Compound; Symmetry; System; Method; Theoretical smallest direct gap [eV]; observed
Cu2O; Pn-3m; -1.5% biaxial strain in the (001) plane; GW (G₀W₀@LDA); 1.355; unstrained Cu2O (Pn-3m): band gap 2.17 eV (0 K, direct)
GaAs; -; +2.4% biaxial strain in the (001) plane; HSE03; 0.846; unstrained GaAs (zincblende, F-43m): band gap 1.42 eV (300 K, spectroscopic ellipsometry)